Simulation summary

Compound  Space group  System  Theory  Remark  Result  expt.
NbInO2S2  #4  +0.8% biaxial strain in the (001) plane  GGA-PBE  -  theoretical minimum vertical band gap 1.780 eV  -
1T-rhodium ditelluride  -  -2.4% biaxial strain in the (0001) plane  GGA-PBE  -  density of electronic states g(E) within roughly 0.2 eV on either side of the Fermi level 0.499 states/eV per atom; average Fermi velocity 6.691 10⁵ m/s; energy relative to the unstrained structure 11.36 meV atom⁻¹; avg. in-plane stress (+ = tension) -3.101 GPa  -
Ga3Te2S  #164  P3m1 order with 17% unlike pairs  WC  doubtful: a label or description may not fit the structure that was computed  density of electronic states g(E) within roughly 0.4 eV on either side of the Fermi level 0.378 states/eV per atom  -
NbTi5C3N3  #156  -3% uniaxial strain along [1-100]  GFN1-xTB (tight binding)  -  energy relative to the unstrained structure 9.250 meV atom⁻¹; tension-positive uniaxial stress -10.99 GPa  -
TiZrSr2O6  #99  at 2 GPa  GGA-PBEsol  -  volume strain εV -1.336 %  -
Pt6GeSi2  P-62m  -1% uniaxial strain along [11-20]  PET-OMat-S (machine-learned potential)  -  average volume per atom 15.3 Å³/atom  -
bismuth oxyselenide (Bi2O2Se)  #139  -  GGA-PBE  without LO-TO splitting  highest-frequency Γ mode without LO–TO splitting 422 1/cm  -
In3GaSe2S2  P3m1  +1.5% biaxial strain in the (0001) plane  PBE0@PBE  -  theoretical VBM–CBM gap 1.20 eV  -
Sn2AuSb2  #41  -1% biaxial strain in the (001) plane  GGA-PBE  doubtful  density of electronic states g(E) within roughly 0.2 eV on either side of the Fermi level 0.469 states/eV per atom  -
AgI  Fm-3m  -  GGA-PBE  -  average volume per atom 29.2 Å³/atom  AgI (P6mm): volume = 34.45 Å³/atom (diffraction)
Si2GeSn  #115  +1% biaxial strain in the (001) plane  MS2  -  average volume per atom 24.4 Å³/atom  -
SnGeSc4Te8  #21  +3% biaxial strain in the (001) plane  GGA-PBE  -  energy relative to the unstrained structure 12.62 meV atom⁻¹; avg. in-plane stress (+ = tension) 2.162 GPa  -
niobium hemicarbide (Nb2C)  #164  +1% biaxial strain in the (0001) plane, other dimensions held  r²SCAN  -  theoretical VBM–CBM gap 0.00 eV  unstrained NbC0.5 (alloy, orthorhombic): band gap = 0 eV (a metal, no gap)
zinc silicon nitride (ZnSiN2)  #160  +0.5% biaxial strain in the (0001) plane  GGA-PBEsol  -  average volume per atom 10.5 Å³/atom  -
B8N7P  #8  -  PET-MAD-S 1.6 (machine-learned potential)  -  GH 318.0 GPa; VRH Young's modulus 720.7 GPa; Poisson's ratio νH in the Hill approximation 0.133; Vickers hardness HV from an empirical formula 48.02 GPa; longitudinal wave velocity of the polycrystalline aggregate 14.80 km/s; shear sound speed (polycrystalline) 9.631 km/s  -
HfZr3CN3  Amm2  -3.6% uniaxial strain along [001], other dimensions held  GGA-PBEsol  -  theoretical VBM–CBM gap 0.00 eV  -
layered lithium niobite  -  +1% biaxial strain in the (0001) plane  PBE0@PBE  -  theoretical VBM–CBM gap 3.02 eV  -
cubic potassium silicofluoride  #225  -1.6% uniaxial strain along [001]  PET-OMat-S (machine-learned potential)  -  energy relative to the unstrained structure 0.266 meV atom⁻¹; tension-positive uniaxial stress -0.338 GPa  -
HfNbTi2O8  Cmm2  +3% shear strain between [100] and [001]  WC  doubtful  density of electronic states g(E) within roughly 0.4 eV on either side of the Fermi level 0.354 states/eV per atom; electron spin polarization in an energy window around EF 28.22 %  -
MoRu  P-6m2  +2.4% biaxial strain in the (0001) plane, other dimensions held  GGA-PBE  -  density of electronic states g(E) within roughly 0.2 eV on either side of the Fermi level 1.053 states/eV per atom; average Fermi velocity 4.441 10⁵ m/s; energy relative to the unstrained structure 33.34 meV atom⁻¹; avg. in-plane stress (+ = tension) 13.84 GPa  -
Sn3Pb3Si2  P3m1  -  GGA-PBEsol  -  mass density 6.568 g/cm^3; nearest-neighbor distance averaged over all atoms 2.693 angstrom; a-axis length 4.491 angstrom; lattice parameter c 14.96 angstrom; mean Pb-site bond distance (CN = 4) 2.824 angstrom  -
GeSi3O8  #5  +1.6% biaxial strain in the (001) plane  GW (G0W0@PBEsol)  -  theoretical minimum vertical band gap 8.239 eV  -
palladium monoselenide (PdSe)  #225  -  PET-OMAD-S (machine-learned potential)  -  average volume per atom 17.5 Å³/atom  PdSe (P42/mbc): volume = 19.50 Å³/atom (153 K, diffraction)
pyrite-type platinum dibismuthide  -  -  r²SCAN  -  density of electronic states g(E) within roughly 0.4 eV on either side of the Fermi level 0.330 states/eV per atom  -